Calculated properties

Q: What does PBE give for a neutral vacancy on the Ga sublattice in Ga4Sb3P (P-43m, no. 215) (32-atom simulation cell) (remark: doubtful)?
A: The electronic density of states near the Fermi level (within about 0.4 eV) is 0.286 states/eV per atom.

Task: estimate the r2SCAN result for ZrTiPt2Si2 (Pmn2_1, no. 31).
Answer: unit-cell parameter a 3.856 Å, b-axis length 6.505 Å and unit cell dimension c 7.461 Å

Q: What does PBE give for a (11-20)-oriented surface of GeSiCSn (R3m, no. 160) (9.4 Å thick)?
A: The electronic density of states near the Fermi level (within about 0.2 eV) is 0.329 states/eV per atom.

Task: estimate the r²SCAN+rVV10 result for Rh2CoNiAl4 (P4/mmm, no. 123) (remark: doubtful: it includes the strain energy of another functional's geometry).
Answer: E_form -0.86 eV/atom

Task: estimate the SCAN result for a Br-on-O substitution (4-fold site) in antiferrodistortive SrTiO3 (16.7% Br substitution).
Answer: calculated widest DOS gap near the Fermi level EF 3.390 eV and calculated energy of the lowest unoccupied state relative to the highest occupied state 0.000 eV
Measurements on SrTiO3 (perovskite, I4/mcm) find a band gap of 3.25 eV (single crystal, 8 K, time-gated photoluminescence).

Task: estimate the PBEsol result for a film with its surfaces parallel to the (001) planes of In2Sn (~7 Å thick ({110} of the parent tetragonal lattice), outermost In replaced by Ga).
Answer: electronic density of states near the Fermi level (within about 0.2 eV) 0.430 states/eV per atom

Task: estimate the r2SCAN result for PtAgIrAu3 (P4mm, no. 99).
Answer: electronic density of states near the Fermi level (within about 0.4 eV) 0.656 states/eV per atom

Task: estimate the PBEsol+D3 result for Cd2ZnTe3 (Pm, no. 6).
Answer: electron effective mass 0.07 m₀

Task: estimate the PET-OMat-S (machine-learned potential) result for WAlN2 (Cm).
Answer: bulk elastic modulus 281 GPa

Q: What does PBE give for a (1 1 0)-oriented surface of zincblende SiSn (H-terminated 4.3 Å slab)?
A: The ionization energy is 5.01 eV.

Q: What does PBE0@PBE give for a (10-10)-oriented surface of B4 ZnO (14.2 Å thick)?
A: The calculated smallest direct gap is 3.138 eV.
As measured, bulk ZnO (P63mc) has a band gap of 3.37 eV (powder, 10 K, photoluminescence).

Q: What does RPBE give for a Bi-on-Si substitution in willemite-II Si3N4 (sublattice concentration 1/12) (remark: doubtful: it includes the strain energy of another functional's geometry)?
A: The substitutional energy is 7.06 eV.

Q: What does PBEsol give for a (1 1 0)-oriented surface of PtNiGeSi (P4mm, no. 99) (4.7 Å thick)?
A: The surface energy per unit area is 0.92 J m-2.

Task: estimate the r2SCAN result for Ca2P (R-3m).
Answer: electronic density of states near the Fermi level (within about 0.2 eV) 0.505 states/eV per atom and mean Fermi speed 3.521 10⁵ m/s

Q: What does PBE+D3(BJ) give for a sheet of GeP (C2/m) (1 layer)?
A: The mean nearest-neighbour (NN) spacing is 2.355 Å, the thickness t measured between outermost atomic centres is 4.978 Å, the unit-cell parameter a is 3.628 Å and the b-axis length is 21.20 Å.

Q: What does PET-OMat-S (machine-learned potential) give for Fe12SnPbBi2 (P-6m2, no. 187)?
A: The volume per atom is 15.1 Å³ per atom.

Q: What does r2SCAN give for Zn5S3Se2 (Cm)?
A: The volume per atom is 20.8 Å³ per atom.

Q: What does MACE-MPA-0 (machine-learned potential) give for In5N2P3 (R3m, no. 160)?
A: The bulk elastic modulus is 77 GPa.

Q: What does r2SCAN give for Zn3P2 (Ia-3, no. 206)?
A: The calculated widest DOS gap near the Fermi level EF is 0.629 eV and the calculated energy of the lowest unoccupied state relative to the highest occupied state is 0.629 eV.
In the lab, Zn3P2 (P42/nmc) shows a band gap of 1.5 eV.

Q: What does revTPSS give for fcc Co?
A: The net magnetization is 1.72 Bohr magnetons per atom.
Experiment gives it a saturation moment per atom of 1.74 μB (fcc, saturation magnetization).

Task: estimate the PW91 result for an O-on-N substitution in BaSrNBr (R3m, no. 160) (sublattice concentration 1/7) (remark: doubtful: it includes the strain energy of another functional's geometry).
Answer: substitutional energy -2.66 eV

Task: estimate the PBEsol result for Ta2Mo2C3 (Cm).
Answer: electronic density of states near the Fermi level (within about 0.4 eV) 0.484 states/eV per atom

Q: What does PET-OMAD-S (machine-learned potential) give for a (0 1 0)-oriented surface of Nb2AsP (Pc, no. 7) (4.8 Å thick)?
A: The surface energy per unit area is 1.91 J m-2.

Task: estimate the PBE+D3(BJ) result for a freestanding sheet of As4S3Se3 (Cm, no. 8) (N = 2 layers).
Answer: mean nearest-neighbour (NN) spacing 2.431 Å, thickness t measured between outermost atomic centres 12.19 Å and avg. interlayer spacing 6.515 Å